Computed values

[r2SCAN+rVV10] 2H-WS2 (space group P63/mmc): mean atomic volume = 18 Å^3/atom; vs experiment: volume 17.68 Å³/atom (diffraction)
[PET-OMat-S (machine-learned potential)] Y6RhZn (space group C2/m, monoclinic), neutral point defect V_Zn, 32-atom supercell, elemental reference states: E_f = 0.7 eV
[HSE06+D3(BJ)] HfSnSSe3 (space group Pm, monoclinic), two-dimensional crystal, N = 2 layers: IP = 6.5 eV
[BEEF-vdW] TaCoTe2 (space group P21/c, monoclinic), two-dimensional crystal, N = 2 layers: work function Φ = 4.6 eV
[rVV10] 2H-WTe2 (space group P63/mmc), As substituting for W, 1 in 8 (remark: doubtful): total magnetization of the cell = 0.333 μB, maximum local spin moment = 0.077 μB
[hybrid DFT (HSE06)] Li2RaSnSe4 (space group I-42m, tetragonal), (100) surface, d_slab = 7.1 Å: IP = 6.5 eV
[DFT (r2SCAN)] KNiAu3C6N6 (space group P312, trigonal): lattice parameter a = 6.808 Å, c-axis lattice parameter = 7.676 Å; vs experiment: a = 6.753, c = 7.752 Å (100 K, X-ray diffraction)
[DFT (r2SCAN)] Ni7GaP2 (space group I4/mmm): N(E) within ~0.2 eV of EF = 0.492 states/eV per atom
[DFT (r2SCAN)] Sc2NiGa, slab model of the (110) surface, around 9 Å in thickness, indices relative to the ordered structure's axes, outermost Ni exchanged for Pd: work function Φ = 3.8 eV
[DFT (r2SCAN)] Hf2ZrTiN4 (space group C2/m, monoclinic), (010) surface, d_slab = 7.9 Å: work function Φ = 3.4 eV
[DFT (r2SCAN)] CaNiN (space group P42/mmc, tetragonal), point defect P_N, sublattice concentration 1/8: c-axis lattice parameter = 7.125 Å, avg. dopant–NN distance (2 neighbors) = 1.973 Å, ΔV/V (per-atom volumes) = 6.056 %
[r2SCAN+SOC] HfMoCN (space group P31m), Bi substituting for Mo (3-fold site), 1 in 9 (remark: doubtful: it includes the strain energy of another functional's geometry): ΔE_sub = 2.6 eV
[DFT-PBEsol] chalcopyrite CuAlSe2, point defect P_Cu, sublattice concentration 1/10: ΔE_sub = 2.6 eV
[DFT (r2SCAN)] Ag4ZnIn2 (space group C2/m), (100) surface, 17.4 Å film (remark: doubtful): work function Φ = 4.0 eV
[hybrid DFT (HSE06)] Ti2Si (space group I4/mcm, tetragonal), (100) surface, d_slab = 15.2 Å: work function Φ = 2.8 eV
[DFT-PBEsol] Ag2Zn2Sn (space group P4/mbm, tetragonal), (100) surface, d_slab = 3.9 Å: surface energy γ = 0.8 J/m²
[hybrid DFT (HSE06)] MgAc2O4 (space group I4/mmm, tetragonal), (100) surface, d_slab = 7.9 Å: theoretical minimum direct energy gap = 3.616 eV
[DFT (r2SCAN)] Zr8Au (space group I4/mmm, tetragonal), (100) surface, d_slab = 9.6 Å: N(E) within ~0.2 eV of EF = 1.224 states/eV per atom
[PET-OMat-S (machine-learned potential)] Sc2Se3 (space group P21/m, monoclinic), (010) surface, d_slab = 5.7 Å: surface energy γ = 0.7 J/m²
[r2SCAN+D4] K2CuBr3 (space group Pnma, orthorhombic), point defect Se_Br (site 1 of 3), sublattice concentration 1/24: total magnetization of the cell = 1 μB, maximum local spin moment = 0.257 μB
[SCAN] Mg3Cd3S5Se (space group Pm, monoclinic), neutral point defect V_Mg (site 1 of 3), 24-atom simulation cell (remark: doubtful: the moment doesn't fit the electron count, so bands are partly filled on this k-mesh): total magnetization of the cell = 1.611 μB, maximum local spin moment = 0.346 μB
[r2SCAN+SOC] Hf2Si (space group I4/mcm), (100) surface, 13.0 Å film: work function Φ = 2.9 eV
[r2SCAN+SOC] Sn7Ge2Si5 (space group Imm2, orthorhombic): N(E) within ~0.4 eV of EF = 0.097 states/eV per atom
[DFT-PBEsol] Ta2W (space group I4/mmm, tetragonal), (001) surface, d_slab = 9.8 Å: N(E) within ~0.2 eV of EF = 0.828 states/eV per atom
[DFT-PBEsol] CoPt3Ni3 (space group Cm, monoclinic): magnetic moment = 0.7 Bohr magnetons per atom
[DFT (r2SCAN)] ZrSnS2Te2 (space group Pm), sheet, 3 layers: N(E) within ~0.2 eV of EF = 0.250 states/eV per atom
[DFT (LDA)] ZnGa2Se2S2 (space group Pm, monoclinic) (remark: doubtful: it includes the strain energy of another functional's geometry): formation energy from the elements = -0.6 eV atom⁻¹
[HSEsol] In3GaSb4 (space group C2, monoclinic), point defect Sn_Sb (site 1 of 2), sublattice concentration 1/12: N(E) within ~0.4 eV of EF = 0.379 states/eV per atom
[hybrid DFT (HSE06)] Nb5Ir7 (space group Pmm2, orthorhombic), neutral point defect V_Nb (site 1 of 3), 24-atom supercell, Ir-rich conditions (remark: doubtful: it includes the strain energy of another functional's geometry): E_f = 1.3 eV
[hybrid DFT (HSE06)] FrCs3CuBr3 (space group Amm2, orthorhombic): average electron effective mass = 0.56 m₀
[r2SCAN+rVV10] Ti5In2Bi (space group I4/mmm, tetragonal), (100) surface, d_slab = 4.2 Å: surface energy γ = 1.5 J/m²
[r2SCAN+SOC] Ba2AgIn7 (space group P-4m2, tetragonal), neutral point defect V_In (site 4 of 5), 30-atom supercell, elemental reference states (remark: doubtful: it includes the strain energy of another functional's geometry): E_f = 1.0 eV